Calculated properties

PBEsol on HSE06 bands with spin–orbit coupling gives InSc₂YN₄ [I4̄m2, no. 119] (ε_biax = -0.8% in the (001) plane) a directionally averaged electron mobility at 300 K of 280.1 cm²/Vs, an average electron mobility μ_e parallel to the strain plane at 300 K of 385.9 cm²/Vs, an electron drift mobility at 300 K, perpendicular to the strain plane of 68.42 cm²/Vs, a Tr(μ_h)/3 at T = 300 K of 123.8 cm²/Vs, a μ_h (strain-plane average, 300 K) of 183.8 cm²/Vs and a hole mobility perpendicular to the strained plane at 300 K of 3.710 cm²/Vs. PBEsol gives ScGa₃Zn₂O₈ [R3̄m, no. 166] (lattice fixed to that of Zn₂Ga₃AlO₈) a low-frequency dielectric constant of 11.3. LAK gives GaCuTiSc [P4mm, no. 99] a ΔE_f of -0.32 eV per atom. HSE06 gives NaLiPd3O4 [Imm2] (remark: doubtful: the cell and its end members may not have kept one structure) an excess enthalpy over a mechanical mixture of Immm Na₂Pd₃O₄ and Immm Li₂Pd₃O₄ of 5.223 meV per atom. rVV10 predicts that LiSO₃F [C2/m, no. 12] (ε_biax = +0.75% in the (001) plane) has a softest optical mode frequency at q = 0 (negative if unstable) of 17.15 cm^-1. r2SCAN gives CrNb₆ [C2/m, no. 12] (-0.5% strain applied along the [100] axis) a D(E) averaged from about 0.2 eV below to about 0.2 eV above E_F of 1.199 states/eV per atom, an E_strained − E_unstrained of 0.006 meV per atom and a σ (uniaxial, tension positive) of -0.454 GPa. PET-OMAD-S+D3(BJ) (machine-learned potential) gives ordered InSe₀.₇₅S₀.₂₅ [Cm, no. 8] a mean atomic volume of 26.7 Å^3/atom. r²SCAN+SOC predicts that Ca2Ag [I4/mcm] has a mean atomic volume of 31.0 Å^3/atom. PBEsol+DMFT gives TaFeBa₂O₆ [Fm3̄m, no. 225] (lattice fixed to that of Ba₂AlTaO₆) a maximum PM-phase persistent d-shell moment of 4.678 Bohr magnetons and a max. instantaneous d moment of 4.708 Bohr magnetons. r2SCAN gives Cd₂PbTe₃ [Cc, no. 9] a transverse elastic wave velocity in the polycrystal of 0.850 km s⁻¹ and a θ_D from elastic constants of 85.10 K. DD-r²SCANH predicts that GeBi₂Te₄ [R3̄m, no. 166] (lattice fixed to that of SnBi₂Te₄) has a calculated bandgap energy of 1.03 eV. In the lab, unstrained GeBi2Te4 (R-3m) shows a band gap of 0.2 eV (0 K). r²SCAN+D3(BJ) predicts that BiSeI [P63mc] has a mean atomic volume of 34.8 Å^3/atom. In the lab, BiSeI (Pnma) shows a volume of 32.34 Å³/atom (293 K, diffraction). r2SCAN predicts that PbGaV₄ [P4/mmm, no. 123] has a mean atomic volume of 15.1 Å^3/atom. HSE06 predicts that AlMoNb₄ [P4/mmm, no. 123] has a calculated bandgap energy of 0.00 eV. SCAN gives GaNaGeSe₂S₂ [C2, no. 5] a ΔE_f of -0.74 eV per atom. MS1 predicts that Pt₂Sc₃Mg [P4/mmm, no. 123] has a D(E) averaged from about 0.2 eV below to about 0.2 eV above E_F of 0.561 states/eV per atom. SCAN+rVV10 gives Lu2Sn2O7 [C2/m] a conduction-band effective mass of 0.39 m₀. optPBE-vdW predicts that MoZr2N [Immm] has a ΔE_f of -0.71 eV per atom. GAM gives Ba3NiO4 [I4/mmm] a mean atomic volume of 18.4 Å^3/atom. r2SCAN predicts that Zn2SnGeBi4 [I-4] has a softest optical mode frequency at q = 0 (negative if unstable) of 31.21 cm^-1. MACE-MPA-0 (machine-learned potential) predicts that ordered In₀.₅Al₁.₅NP [P3m1, no. 156] (remark: without LO-TO splitting) has an ω_max(Γ) of 647 cm^-1. optPBE-vdW gives Na2Rh [Fm-3m] a total magnetic moment per atom of 0.29 μ_B/atom. r2SCAN predicts that MgSO₄ [Pmn2₁, no. 31] has a ΔE_f of -2.15 eV per atom. Measurements on MgSO4 (orthorhombic) find a formation enthalpy of -1284.9 kJ/mol (298 K). r2SCAN predicts that GaZnPdRu [F4̄3m, no. 216] has a mean atomic volume of 13.6 Å^3/atom.